First-principles data

Mg2Cd3Se3Te2 in R3m, -3.6% uniaxial strain along [0001] by SevenNet-0 (machine-learned potential) (remark: without LO-TO splitting) → highest Γ-point phonon frequency 286 cm^-1
ilmenite-type calcium stannate by GGA-PBEsol → V/N 13 Å^3/atom; vs experimental value: volume 13.29 Å³/atom (diffraction)
orthorhombic LaScO3 in Pnma, +0.8% biaxial strain in the (001) plane by r²SCAN → static εr 31; vs experimental value: unstrained LaScO3 (Pnma): static permittivity 30 (298 K)
rhombohedral Y₂GeBr₂ in R-3m, #166 by DFT-LDA → wavenumber of the lowest-lying optical phonon at the Brillouin zone centre (negative if imaginary) 79.49 cm^-1
LaAl3 in R-3m by PET-OMat-S (machine-learned potential) → energy per atom referenced to the P63/mmc structure 50.79 meV atom⁻¹
orthorhombic GaS (gallium(II) sulfide) in Fmm2, #42 by DFT-LDA → V/N 21 Å^3/atom; vs experimental value: GaS (P63/mmc): volume 21.57 Å³/atom (diffraction)
Ge4S7O in Cm by HSE → CBM effective mass 0.40 mₑ
β-TiCu₃, -1% axial strain in the [010] direction by r²SCAN → V/N 13 Å^3/atom